orthorhombic YCu2 (#74) by r2SCAN0 => average volume per atom 18.0 A^3/atom [experiment: volume 18.07 Å³/atom (diffraction)]
FeAl2O4 spinel by revPBE+D3 (remark: D3 may have made this false) => C33 253 GPa, C44 102 GPa, C66 102 GPa [experiment: C44 133.5 GPa (single crystal, MHz ultrasonics)]